Simulation summary

1. L12 Al₃Y: rev-vdW-DF2 (remark: without LO-TO splitting) highest optical phonon frequency at Γ 292 cm-1
2. zinc-blende boron phosphide (space group #216), +1.5% shear, axes [110] and [001]: GFN1-xTB (tight binding) (remark: without LO-TO splitting) highest optical phonon frequency at Γ 791 cm-1 [lab value: unstrained BP (zinc blende, F-43m): highest zone-centre phonon 794 cm⁻¹ (300 K, Raman scattering)]